Calculated properties

Within LDA, TaV6 (I4/mmm) is found to have a density of states N(E) averaged over approximately E_F ± 0.2 eV of 1.685 states/eV per atom.
Within GGA-PBEsol, CdMnSi (P4/nmm) (remark: not the ground state) is found to have a magnetic moment of 0.55 Bohr magnetons per atom.
Within r²SCAN, Hf2ZrMoN2 (Amm2) (on the lattice of Hf2TiMoN2) is found to have an average nearest-neighbor distance of 2.088 Å and an average distance from the Zr site to its 3 nearest neighbors of 2.148 Å.
Within vdW-DF-C09, C4H5N3Se5 (P-1) is found to have a m_e* of 1.46 m_e.
Within rev-vdW-DF2, Mg2Al2Se5 (P-3m1) is found to have a volume of 23.4 A^3/atom.
Within GGA-PBEsol, CuMnO2 (P-1) (uniaxial [100] strain of -1%) is found to have a m_e* of 0.97 m_e.
Within r²SCAN, Zr2Zn3Al3 (Pmmm) (+0.75% biaxial strain parallel to (100)) is found to have a longest Zn bond length in the first coordination shell of 2.898 Å and a perpendicular strain ε_⊥ along the (100) normal of -0.435 %.
AuIn2 (Fm-3m) was studied in HSE06, where its volume equals 23.8 A^3/atom. Experimentally, it has a volume of 22.91 Å³/atom (diffraction).